First-principles data

AlLiI4 (space group I-4), biaxially strained by -1.5% in the (100) plane, cell otherwise fixed
functional: PET-MAD-S 1.6 (machine-learned potential)
remark: without LO-TO splitting
highest optical phonon frequency at Γ: 337 1/cm

CrB-type NbB, -0.8% (001) biaxial strain
functional: SevenNet-0 (machine-learned potential)
remark: without LO-TO splitting
highest optical phonon frequency at Γ: 590 1/cm

VS2 (space group R-3m), keeping the NbS2 lattice
functional: r2SCAN+rVV10
remark: without LO-TO splitting
highest optical phonon frequency at Γ: 353 1/cm
experimental value: unstrained VS2 (P-3m1): highest zone-centre phonon 390 cm⁻¹ (powder, 5 K, far-infrared absorption in a CsI pellet)

GeBiTe3 (space group R-3), keeping the SiBiTe3 lattice
functional: PET-OMat-S+D3(BJ) (machine-learned potential)
remark: without LO-TO splitting
highest optical phonon frequency at Γ: 276 1/cm

ZnMgGeS4 (space group I-4)
functional: PBEsol
remark: without LO-TO splitting
highest optical phonon frequency at Γ: 383 1/cm

CdI2-type ZrTe2, +4.5% strain along [1-100], no Poisson relaxation
functional: HSE06+D3(BJ)
remark: without LO-TO splitting
highest optical phonon frequency at Γ: 231 1/cm

BaCsF3 (space group R3c)
functional: PET-MAD-S 1.6 (machine-learned potential)
remark: without LO-TO splitting
highest optical phonon frequency at Γ: 373 1/cm

Al2AgNaS4 (space group I-4), -2% (001) biaxial strain
functional: CHGNet 0.3.0 (machine-learned potential)
remark: without LO-TO splitting
highest optical phonon frequency at Γ: 363 1/cm

V5Ge (space group Cmmm)
functional: PBEsol
remark: without LO-TO splitting
highest optical phonon frequency at Γ: 328 1/cm

ZnCa2NAs (space group P21/m)
functional: PBEsol
remark: without LO-TO splitting
highest optical phonon frequency at Γ: 625 1/cm

Sc4HgAs4Se (space group R3m), +3% strain along [11-20], no Poisson relaxation
functional: PBEsol
remark: without LO-TO splitting
highest optical phonon frequency at Γ: 285 1/cm

Hg3SSe2 (space group P3m1), at 8 GPa
functional: Stillinger-Weber (force field)
remark: without LO-TO splitting
highest optical phonon frequency at Γ: 377 1/cm

AgMgCsSe2 (space group Cmme)
functional: r²SCAN
remark: without LO-TO splitting
highest optical phonon frequency at Γ: 342 1/cm

α-HfBaP2O8
functional: PBEsol
remark: without LO-TO splitting
highest optical phonon frequency at Γ: 1173 1/cm

NbRu2Al (space group Fm-3m)
functional: rev-vdW-DF2
remark: without LO-TO splitting
highest optical phonon frequency at Γ: 300 1/cm

LiAgGa2S4 (space group I-42m)
functional: PBEsol
remark: without LO-TO splitting
highest optical phonon frequency at Γ: 406 1/cm